scheelite-type VLuO₄ in #88, under uniaxial strain of +2.4% in the [100] direction, other dimensions fixed by r2SCAN → calculated minimum vertical band gap 2.861 eV [measured: unstrained VLuO4 (I41/amd): band gap = 3.8 eV (single crystal)]
As2S2Se in R3m, -1% biaxial strain in the (0001) plane by DD-RSH-CAM → calculated minimum vertical band gap 1.146 eV
BiSr₂TlO₅ in #71 by HSE06 → calculated minimum vertical band gap 3.119 eV, hole effective mass (harmonic mean over directions) 1.030 m_0
Bi₂Te₃O₁₀ in #15 by DSH → calculated minimum vertical band gap 5.091 eV
SnZrHfS₆ in #148 by HSE06 → calculated minimum vertical band gap 1.820 eV
Ga₂Zn₂S₂Se₃ in #164 by HSE06+D3(BJ) → calculated minimum vertical band gap 1.507 eV, hole effective mass (harmonic mean over directions) 0.505 m_0
AuLaO₂ in #58 by r2SCAN → calculated minimum vertical band gap 2.646 eV
CdS in R3m, at 6 GPa by HSE06 → calculated minimum vertical band gap 2.359 eV, hole effective mass (harmonic mean over directions) 0.398 m_0 [measured: CdS (P63mc) at ambient pressure: band gap = 2.58 eV (at 1.3 K); CdS (wurtzite, P63mc) at ambient pressure: hole mass = 0.8 m_e]
COS in R3m, at 2 GPa by LDA → calculated minimum vertical band gap 4.095 eV
BiBa₂Br in #166, ε_biax = -3% in the (0001) plane, all other strains zero by DD-RSH-CAM → calculated minimum vertical band gap 1.454 eV
Pb₆S₂SeTe₃ in #12 by HSE06 → calculated minimum vertical band gap 1.062 eV, median photon energy hν for optical transitions 2.784 eV
Ba2YNbO6 in Fm-3m, +1.6% biaxial strain in the (001) plane by PBEsol → calculated minimum vertical band gap 2.927 eV [measured: unstrained Ba2YNbO6 (Fm-3m): band gap = 3.8 eV (powder, diffuse reflectance)]